{"formula": "4H-silicon carbide", "case": "biaxially strained by +1% in the (10-10) plane", "xc": "PBE0@PBE", "theoretical direct gap Eg,dir [eV]": 4.978, "experiment": "unstrained SiC (cubic, F-43m): smallest direct gap 6.0 eV (300 K)"}
{"formula": "Ba2FeSnO6", "sg": "Pmmm", "xc": "DFT-PBE", "volume per atom [Å³ per atom]": 13.9}
{"formula": "Ga3P2As", "sg": "P3m1", "case": "+1.5% uniaxial strain along [0001]", "xc": "DFT (LDA)", "strain energy per atom [meV atom⁻¹]": 2.240, "uniaxial tensile stress (negative in compression) [GPa]": 2.349}
{"formula": "NaBaFeF6", "sg": "P-31c", "xc": "PBE+U", "volume per atom [Å³ per atom]": 16.9}
{"formula": "Zn3InGaO6", "sg": "R3m", "case": "+3.6% uniaxial strain along [1-100], other dimensions held", "xc": "DFT-PBEsol", "mean nearest-neighbour distance [Å]": 1.988, "shortest Zn nearest-neighbour distance [Å]": 1.968, "maximum distance from Zn to its first-shell neighbors [Å]": 2.028}
{"formula": "ordered CaMg0.5Zn1.5O3", "sg": "R3", "case": "biaxially strained by -1% in the (0001) plane", "xc": "DFT-PBE", "conduction-band effective mass [mₑ]": 0.26}
{"formula": "YGa2N3", "sg": "P3m1", "xc": "DFT-PBE", "remark": "doubtful", "hole effective mass mh* harmonically averaged over directions [mₑ]": 1.125}
{"formula": "BaPtGe", "sg": "P-6m2", "xc": "DFT-PBE", "N(E) within ~0.2 eV of EF [states/eV per atom]": 0.884}
{"formula": "Ba4Sb3", "sg": "I-43d", "xc": "SevenNet-0 (machine-learned potential)", "remark": "without LO-TO splitting", "highest Γ-point phonon frequency [1/cm]": 77}
{"formula": "ordered Sn0.5Ge0.5SSe", "case": "atomically thin sheet", "xc": "MS2", "theoretical direct gap Eg,dir [eV]": 0.655}
{"formula": "La2MnAlO6", "sg": "P4/mmm", "xc": "DFT-PBE", "remark": "doubtful", "spin polarization P close to the Fermi level [%]": -46.69}
{"formula": "MgZn4O5", "sg": "I-4", "case": "-2% biaxial strain in the (001) plane", "xc": "DFT-PBEsol", "a-axis length [Å]": 7.063, "cell length c [Å]": 4.695, "density ρ [g/cm3]": 5.187, "mean nearest-neighbour distance [Å]": 1.964, "shortest Zn nearest-neighbour distance [Å]": 1.966, "maximum distance from Zn to its first-shell neighbors [Å]": 1.972}
{"formula": "β-GaS", "sg": "P63/mmc", "case": "+2% biaxial strain in the (0001) plane", "xc": "vdW-DF-C09", "theoretical direct gap Eg,dir [eV]": 1.128, "experiment": "unstrained GaS (P63/mmc): smallest direct gap 2.83 eV (single crystal, 298 K, peak position, possibly excitonic, reflection peak)"}
{"formula": "Al3AsSe3", "sg": "R3m", "xc": "PET-OMat-S (machine-learned potential)", "elastic modulus C11 [GPa]": 59.78, "elastic modulus C12 [GPa]": 49.90, "elastic modulus C13 [GPa]": 24.17, "elastic modulus C33 [GPa]": 27.11, "elastic modulus C44 [GPa]": 4.56}
{"formula": "Nb (niobium)", "sg": "Im-3m", "xc": "WC", "elastic modulus C44 [GPa]": 15.57, "νH": 0.428, "polycrystalline longitudinal elastic wave velocity vl [km/s]": 4.983, "polycrystalline transverse sound velocity [km/s]": 1.772, "elastic Debye temperature θD [K]": 230.7, "experiment": "C44 28.7 GPa (single crystal, 300 K), Poisson's ratio 0.397 (293 K, isotropic aggregate), longitudinal speed of sound 4900 m/s (bcc), transverse speed of sound 2092 m/s (293 K), Debye temperature 275 K (compiled low-temperature limit)"}
{"formula": "IrNiGeSi", "sg": "Pmc2_1", "case": "+1.2% uniaxial strain parallel to [001]", "xc": "DFT-r2SCAN", "theoretical energy band gap [eV]": 0.00}
{"formula": "spinel CdCr2S4", "sg": "Fd-3m", "case": "+1% biaxial strain in the (001) plane", "xc": "DFT-PBEsol", "total magnetic moment per atom [Bohr magnetons per atom]": 0.86, "experiment": "unstrained CdCr2S4 (spinel, Fd-3m): saturation moment per atom 0.843 μB"}
{"formula": "HfSnS2Te2", "case": "sheet, +1.5% uniaxial strain in its plane, at right angles to a shortest lattice vector", "xc": "DFT-PBEsol", "remark": "doubtful", "strain energy per atom [meV atom⁻¹]": 1.279}
{"formula": "Fe2PdAs", "sg": "I-4", "xc": "DFT-PBE", "volume per atom [Å³ per atom]": 13.8}
{"formula": "cubic Laves phase CaPd2", "xc": "DFT-r2SCAN", "N(E) within ~0.2 eV of EF [states/eV per atom]": 0.486}
{"formula": "LaGa2", "sg": "P6/mmm", "case": "same cell size and shape as YGa2", "xc": "MACE-MPA-0 (machine-learned potential)", "elastic modulus C44 [GPa]": 66.76, "νH": 0.283, "polycrystalline longitudinal elastic wave velocity vl [km/s]": 4.494, "polycrystalline transverse sound velocity [km/s]": 2.473, "elastic Debye temperature θD [K]": 296.7}
{"formula": "ordered KTa0.5Nb0.5O3", "sg": "Pm", "case": "under biaxial strain of -4.5% in the (001) plane, other dimensions fixed", "xc": "HSE06@PBE", "theoretical energy band gap [eV]": 3.76, "experiment": "unstrained KTa0.5Nb0.5O3 (alloy): band gap 3.6 eV"}
{"formula": "Ge2Ga2Te5", "sg": "R3m", "case": "biaxially strained by -0.75% in the (0001) plane", "xc": "rev-vdW-DF2", "remark": "doubtful: the result may have an error that comes from the set-up or the analysis", "maximum distance from Ge to its first-shell neighbors [Å]": 3.117}
{"formula": "ordered Sc0.25Ga0.25Al0.5N", "sg": "P4/mmm", "xc": "DFT-r2SCAN", "remark": "doubtful", "εs": 46.1}